Zr₂Sn (space group Pnma, no. 62); DFT-r2SCAN; mass density 7.18 g/cm3; E_compound − E_competing phases 78 meV/atom; cohesive energy of the solid 5.37 eV/atom; density of states at the Fermi level 0.64 per eV per atom
Na₂Mg₂NiGa₄Al₁₈Ti₂O₄₁ (space group C2/m, no. 12), interstitial He atom; DFT-r2SCAN; binding energy E_b of one inserted He atom -0.27 eV; effective volume of one added helium atom -2.4 Å3; net spin moment change of the simulation cell after inserting one helium atom 0.00 μB
Al₈CO₄N₄ (space group P3, no. 143), interstitial He atom; DFT-r2SCAN; binding energy E_b of one inserted He atom -0.58 eV; effective volume of one added helium atom 2.6 Å3; net spin moment change of the simulation cell after inserting one helium atom 0.00 μB
BaPbCdF6 (space group P3m1); r2SCAN+U; K_0 73 GPa
MgAl₄Sb₅ (space group I-4, no. 82); DFT-r2SCAN; mean E_vac for a set of vacancies 0.88 eV
BaLu2O4 (space group Cmcm); DFT-HSE06; computed band gap 4.38 eV
Hg₃(BF₄)₂S₂ (space group R-3m, no. 166); HSE06+D3; computed band gap 4.77 eV
YZrSb (space group I4/mmm, no. 139), (001) facet; DFT-r2SCAN; E_surf 0.88 J/m2
LiNbO3-type LiTaO₃; DFT-HSE06; computed band gap 5.43 eV; vs expt.: band gap 4.7 eV
Lu₂Y₃Ge₅ (space group Cmcm, no. 63); DFT-r2SCAN; E_f -0.93 eV/atom
OsIr₂ (space group P-3m1, no. 164), (0001) facet; RPBE; DFT (RPBE) adsorption energy for N* 0.39 eV; DFT (RPBE) adsorption energy for O* 1.14 eV; RPBE adsorption energy of N relative to that of O -0.75 eV
Mo₃Sb (space group Pm-3n, no. 223); DFT-r2SCAN; volume per atom 16.5 Å3/atom
Ge₇Se₁₂Cl₄ (space group P-4, no. 81), (001) facet; DD-RSH-CAM, as a correction to r2SCAN+rVV10; ionisation energy (DD-RSH-CAM) 7.33 eV; DD-RSH-CAM electron affinity 4.21 eV
Ag₁₅InGaP₁₅N₃₂ (space group I-4, no. 82); r2SCANh; computed band gap 2.71 eV
Hf3OsSi3 (space group Cmcm); DFT-r2SCAN; magnetic moment 0.00 Bohr magnetons per atom
PtSnTe (space group Pca2₁, no. 29); r2SCAN+rVV10; volume per atom 23.1 Å3/atom
Na₂SnO₃ (space group C2/c, no. 15); G0W0 with spin-orbit coupling; computed band gap 5.28 eV; vs expt.: band gap 4.2 eV (powder, diffuse reflectance at room temperature)
CaIn₂I₄ (space group Pnma, no. 62); the study of doping limits (r2SCAN, against HSE06's band edges); p-type doping limit above the VBM 0.43 eV; n-type doping limit (E_CBM − E_F) 1.29 eV; minimum of the electron and hole doping limits 0.43 eV
Ca2MgTeO6 (space group R3); DFT-HSE06; computed band gap 5.35 eV
Zr₁₉Te₂₀ (space group Pm, no. 6), (10-3) facet; DFT-r2SCAN; E_surf 0.90 J/m2
MnSi₂ (space group Fddd, no. 70); DFT-r2SCAN; E_f -0.11 eV/atom
Sb₄Te₇ (space group R-3m, no. 166); r2SCAN+D4; rigidity modulus 11 GPa; E-modulus 28 GPa
LiBiF₆ (space group R-3, no. 148); HSE06+D3; computed minimum direct band gap 5.50 eV; computed E_g^SOC 5.50 eV; mass density 5.19 g/cm3; E_compound − E_competing phases -100 meV/atom
Ti₄Nb₂SnB₁₀S₂ (space group P-3m1, no. 164); DFT-r2SCAN; E_f -1.00 eV/atom
Cs₂AgAlF₆ (space group Fm-3m, no. 225); DFT-HSE06; computed band gap 5.68 eV
La₂HgPdO₆ (space group P2₁/c, no. 14); DFT-r2SCAN; E_f -2.12 eV/atom
Zr₃Si₄SbSe (space group Amm2, no. 38); DFT-r2SCAN; rigidity modulus 90 GPa; E-modulus 216 GPa
MgAl₂Si₁₀O₂₄ (space group P1, no. 1); DFT-r2SCAN; rigidity modulus 15 GPa; E-modulus 42 GPa
LiSrAs (space group P-6m2, no. 187), elements: metals; DFT-r2SCAN (remark: another defect is cheaper); lowest antisite pair formation energy 2.99 eV
KTaN₂ (space group P4/nmm, no. 129); r2SCAN+rVV10; mass density 6.15 g/cm3; E_compound − E_competing phases 91 meV/atom; cohesive energy of the solid 5.76 eV/atom
ErTa7O19 (space group P-6c2), W on Ta's site; the study of a defect in HSE06 (on r2SCAN's structures) (remark: 4f levels left out); HSE06 defect acceptor level above the VBM 4.04 eV; deepest defect transition level measured from the nearer of the VBM and CBM (HSE06) 1.45 eV; dopant donor level below the CBM (HSE06) 1.45 eV
Cu₂HgGeSe₃S (space group Cm, no. 8), (010) facet; RPBE; DFT (RPBE) adsorption energy for H* 0.54 eV